First-principles data

* ReHfTe4 (rhenium hafnium telluride) (space group P3m1, trigonal): rev-vdW-DF2 magnetic moment per atom 0.16 μ_B/atom
* ZrSi3C2Ge2 (space group R3m, rhombohedral), at 8 GPa: GFN1-xTB (tight binding) electronic DOS in a window of about ±0.2 eV centered on the Fermi energy 0.540 states/eV per atom
* rock-salt FeO, +2.4% biaxial strain in the (111) plane: MACE-MPA-0 (machine-learned potential) cell volume per atom 11.3 Å3/atom [experimental value: unstrained FeO (Fm-3m): volume = 10.12 Å³/atom (298 K, diffraction)]
* HfTiSe2Te2, 2D slab, +1.5% uniaxial strain along a shortest lattice vector: SevenNet-l3i5 (machine-learned potential) strain energy 1.116 meV atom⁻¹, uniaxial stress (tension positive) 0.569 N/m
* Au2MgSiS4 (space group I-42m, tetragonal), at 4 GPa: DFT (r2SCAN) theoretical direct gap Eg,dir 1.127 eV
* HfSSe, 2D slab, -1.6% uniaxial strain along a shortest lattice vector: SevenNet-0 (machine-learned potential) strain energy 1.752 meV atom⁻¹, uniaxial stress (tension positive) -0.891 N/m
* Co3Ni2Si10 (cobalt nickel silicide) (space group C2/m, monoclinic), -1% uniaxial strain along [001]: PET-OMat-S (machine-learned potential) cell volume per atom 12.9 Å3/atom
* BaC8 (barium carbide) (space group Fddd, orthorhombic): DFT (r2SCAN) electronic DOS in a window of about ±0.4 eV centered on the Fermi energy 0.177 states/eV per atom
* Ni4Si3Ge (space group Pm, monoclinic): PET-OMat-S (machine-learned potential) enthalpy of formation -0.42 eV atom⁻¹
* Cd2Si2As3I3 (space group Cm, monoclinic): DFT (LDA) (remark: doubtful) electronic DOS in a window of about ±0.2 eV centered on the Fermi energy 0.268 states/eV per atom
* SnO2 (tin oxide) (space group P3_121, trigonal): HSE06@PBE theoretical band-gap energy 3.04 eV [experimental value: SnO2 (rutile, P42/mnm): band gap = 3.8 eV (powder, UV-vis-NIR diffuse reflectance)]
* InAlSb2 (indium aluminum antimonide) (space group R3m, rhombohedral), +1.5% biaxial strain in the (0001) plane: MACE-MPA-0 (machine-learned potential) (remark: without LO-TO splitting) highest optical phonon frequency at Γ 285 1/cm
* ScGaAlInO6 (space group R3, rhombohedral), -1.5% uniaxial strain along [0001]: SevenNet-0+D3(BJ) (machine-learned potential) strain energy 1.475 meV atom⁻¹, stress along the uniaxial loading direction (positive for tension) -2.957 GPa
* Cu2InGaO4 (space group P-3m1): DFT (PBE) (remark: doubtful) harmonic mean of the directional hole effective masses 3.040 m_0
* Pt2PdRuSi4 (platinum palladium ruthenium silicide) (space group Pm, monoclinic): PW91 electronic DOS in a window of about ±0.2 eV centered on the Fermi energy 0.278 states/eV per atom
* TiCrN2 (titanium chromium nitride) (space group P3m1, trigonal): PET-OMat-S (machine-learned potential) cell volume per atom 11.4 Å3/atom
* In3P2As (space group P3m1): DFT (PBE) cell volume per atom 27.7 Å3/atom
* Nb2Si3C5 (space group P3m1, trigonal): MACE-MPA-0 (machine-learned potential) (remark: without LO-TO splitting) highest optical phonon frequency at Γ 782 1/cm
* Pb8SeTe7 (space group C2/m, monoclinic), +1.6% uniaxial strain along [010], other dimensions held: DFT (LDA) electron effective mass 0.12 m_0
* SiO2 (space group Fddd, orthorhombic), -0.5% uniaxial strain along [100]: DFT (PBEsol) electron effective mass 0.52 m_0 [experimental value: SiO2 (amorphous): electron mass = 0.5 m_e (film, tunnelling effective mass, thermally grown thin oxide, Fowler-Nordheim tunnelling)]
* Zn2STe (space group P3m1, trigonal), P3m1 order with 25% unlike pairs: DFT (LDA) cell volume per atom 22.9 Å3/atom
* BiRuO3 (bismuth ruthenium oxide) (space group Pm-3m, cubic): DFT (r2SCAN) magnetic moment per atom 0.23 μ_B/atom
* HfTiN2 (hafnium titanium nitride) (space group P4/mmm, tetragonal): RPBE enthalpy of formation -1.52 eV atom⁻¹
* LiRuGa2 intermetallic (space group Fm-3m, cubic): DFT (PBEsol) electronic DOS in a window of about ±0.2 eV centered on the Fermi energy 0.406 states/eV per atom, Fermi-surface average of vF 7.179 10⁵ m/s, intraband plasma frequency ωp (isotropic average) 6.619 eV, ρ0λ averaged over transport directions 8.638 10⁻¹⁶ Ω m²